Computed values

pyrite-type RuS2 (space group Pa-3) / HSE06 / a: 5.594 Å [experiment: a = 5.58 Å (pyrite)]
Na2Ga2GeS6 (space group Fdd2) / B3LYP / a: 12.673 Å / cell length b: 23.347 Å / lattice constant c: 7.506 Å [experiment: a = 12.405, b = 22.73, c = 7.274 Å (single crystal, 293 K, single-crystal X-ray diffraction, on the paper's own axes)]
CrP4 (space group C2/c) / r²SCANh / a: 5.201 Å / cell length b: 10.870 Å / lattice constant c: 6.138 Å / β: 112.91 degrees [experiment: a = 5.191, b = 10.76, c = 5.771 Å (on the paper's own axes)]
CsCl-type ZrCo / r²SCAN0 / a: 3.253 Å [experiment: a = 3.194 Å (diffraction)]
scheelite-type HfGeO4 / revPBE / a: 4.922 Å / lattice constant c: 10.725 Å [experiment: a = 4.849 Å (scheelite, X-ray diffraction)]
Sb2O5 (space group C2/c) / r2SCAN / a: 12.708 Å / cell length b: 4.812 Å / lattice constant c: 5.453 Å / β: 103.72 degrees [experiment: a = 12.65, b = 4.78, c = 5.42 Å (powder, X-ray diffraction, on the paper's own axes)]
B2 YMg (space group Pm-3m) / revTPSS / a: 3.784 Å [experiment: a = 3.789 Å (diffraction)]
chalcopyrite CdSiAs2 / vdW-DF-cx / a: 5.897 Å / lattice constant c: 10.942 Å [experiment: a = 5.884, c = 10.882 Å (chalcopyrite, 298 K)]